Task: estimate the DFT-PBEsol result for cubic RuSiV (F-43m).
Answer: elastic modulus C44 46.78 GPa, direction-averaged Drude plasma frequency 4.330 eV, ρ × λ (directional average) 7.439 10⁻¹⁶ Ω m², Voigt-Reuss-Hill Poisson ratio ν_VRH 0.409, polycrystalline longitudinal sound velocity 6.162 km/s and polycrystalline shear wave velocity 2.418 km/s

Q: What does DFT-PBEsol give for rhombohedral GeSi3 (R3m) (remark: without LO-TO splitting)?
A: The top zone-centre optical mode is 491 1/cm.
As measured, Si0.75Ge0.25 (diamond-type random alloy, Fd-3m) has a highest zone-centre phonon of 502 cm⁻¹ (film, 300 K, Raman scattering).

Task: estimate the DFT-PBE result for tetragonal CdPbS2 (P4/mmm) (at 4 gigapascals).
Answer: lattice constant a 4.004 Å, cell parameter along the c axis 5.649 Å, theoretical density 7.036 g cm⁻³, ⟨dNN⟩ 2.824 Å, smallest first-neighbour distance of sulfur 2.824 Å and maximum first-shell S–neighbour separation r_max 2.831 Å

Task: estimate the DFT-PBE result for trigonal Ag2F6Pt (P-3m1) (remark: without LO-TO splitting).
Answer: top zone-centre optical mode 541 1/cm

Q: What does DFT-PBEsol give for monoclinic NbNi2Zr (Pm)?
A: The V/N is 15 A^3/atom.

Q: What does DFT-r2SCAN give for tetragonal Li3Sb (P4/mmm)?
A: The average DOS within approximately ±0.2 eV of the Fermi level is 0.449 states/eV per atom and the Fermi velocity averaged over the Fermi surface is 5.444 10⁵ m/s.

Q: What does DFT-PBE give for TiMoN2 (P-3m1)?
A: The frequency of the lowest Γ-point optical mode (negative values denote imaginary frequencies) is 221.3 1/cm.

Task: estimate the SevenNet-0 (machine-learned potential) result for tetragonal Ba2Hf2O5S (I4/mmm).
Answer: elastic modulus C44 63.71 GPa, Voigt-Reuss-Hill Poisson ratio ν_VRH 0.263, polycrystalline longitudinal sound velocity 5.767 km/s, polycrystalline shear wave velocity 3.270 km/s and Debye temperature ΘD from the average sound velocity 425.7 K

Task: estimate the DFT (LDA) result for Ti3VSi2Ge2 (Pmmm).
Answer: calculated bandgap energy 0.0 eV

Task: estimate the PET-OMAD-S (machine-learned potential) result for YTaB4 (Pmmm).
Answer: V/N 10 A^3/atom

Task: estimate the DFT-PBE result for monoclinic CdMgO6Zn4 (Cm).
Answer: lattice constant a 5.799 Å, unit-cell parameter b 10.05 Å, cell parameter along the c axis 5.375 Å, theoretical density 5.242 g cm⁻³, ⟨dNN⟩ 2.014 Å and β (conventional cell) 90.09 degrees

Q: What does PBE+D3(BJ) give for ZrSn3S4Se4 (P3m1) (-1.2% biaxial strain in the (0001) plane)?
A: The out-of-plane strain normal to (0001) is 0.831 %.

Task: estimate the DFT-PBEsol result for tetragonal KLaO4Ti (I4mm).
Answer: calculated bandgap energy 1.9 eV
Measurements on KLaO4Ti (P4/nmm) find a band gap of 4.09 eV (powder).

Q: What does SCAN give for orthorhombic Ca2O6ScTa (Pmm2)?
A: The calculated minimum direct band gap is 3.514 eV.

Task: estimate the DFT (LDA) result for D022 Al3Nb.
Answer: V/N 15 A^3/atom

Task: estimate the PBE+U result for orthorhombic BaO6V2 (C222).
Answer: lattice constant a 8.599 Å, unit-cell parameter b 12.95 Å and cell parameter along the c axis 8.045 Å
In experiments on it, a = 8.48, b = 12.61, c = 7.92 Å (synchrotron powder X-ray diffraction, on the paper's own axes).

Task: estimate the DFT (LDA) result for cubic BiCa6N2Pb (Fm-3m).
Answer: frequency of the lowest Γ-point optical mode (negative values denote imaginary frequencies) 71.84 1/cm

Q: What does PBE+D3(BJ) give for hexagonal Cu6MgO4 (P6_3mc) (remark: doubtful)?
A: The average DOS within approximately ±0.4 eV of the Fermi level is 0.221 states/eV per atom.

Task: estimate the PET-OMAD-S (machine-learned potential) result for cubic InLi2Rh (F-43m).
Answer: V/N 15 A^3/atom

Q: What does DFT (LDA) give for Ga2AsSb (P-4m2) (on the lattice of In2AsSb)?
A: The bulk modulus is 20 GPa.

Q: What does DFT-PBE give for Fe8Co5Pd3 (Cmm2) (+3% biaxial strain in the (001) plane) (remark: doubtful)?
A: The strain energy Es is 17.21 meV/atom.

Task: estimate the DFT-r2SCAN result for orthorhombic LaSi (Cmcm).
Answer: formation energy -0.8 eV/atom
In the lab, LaSi (Pnma) shows a formation enthalpy of -130 kJ/mol (298 K).

Task: estimate the GFN1-xTB (tight binding) result for wurtzite CuCl (P63mc).
Answer: elastic modulus C33 87.23 GPa and elastic modulus C44 10.55 GPa

Task: estimate the optB86b-vdW result for monoclinic O4SiSn (P2_1).
Answer: electron effective mass 0.57 m_e

Q: What does DFT-PBEsol give for CoRu (Pm-3m) (remark: doubtful; without LO-TO splitting)?
A: The top zone-centre optical mode is 219 1/cm.

Task: estimate the DFT-PBE result for alpha-FePO4 (P3121) (remark: not the ground state).
Answer: formation energy -1.8 eV/atom
In the lab, FePO4 (P3121) shows a formation enthalpy of -2.189 eV/atom (α, 298 K).

Task: estimate the HSE06@PBE result for hexagonal O7P2Si (P6_3/m) (under biaxial strain of +2% in the (0001) plane).
Answer: calculated minimum direct band gap 7.950 eV

Q: What does DFT (LDA) give for trigonal HfTe2 (P-3m1)?
A: The frequency of the lowest Γ-point optical mode (negative values denote imaginary frequencies) is 105.9 1/cm.

Q: What does DFT-PBE give for trigonal AlGaInN3 (P3m1) (uniaxial strain ε = -1.2% along [0001])?
A: The calculated bandgap energy is 0.9 eV.

Task: estimate the PBE+D3(BJ) result for trigonal Be3CS (P3m1).
Answer: lattice constant a 3.123 Å, cell parameter along the c axis 6.008 Å, theoretical density 2.328 g cm⁻³, ⟨dNN⟩ 1.902 Å, smallest first-neighbour distance of beryllium 1.858 Å and maximum first-shell Be–neighbour separation r_max 2.393 Å

Q: What does DFT-PBE give for monoclinic N6Nb2TaV3 (Pm) (remark: doubtful: it includes the strain energy of another functional's geometry)?
A: The formation energy is -1.1 eV/atom.

Task: estimate the EAM (force field) result for MoFe2Al (I4/mmm) (+0.75% biaxial strain in the (001) plane).
Answer: V/N 14 A^3/atom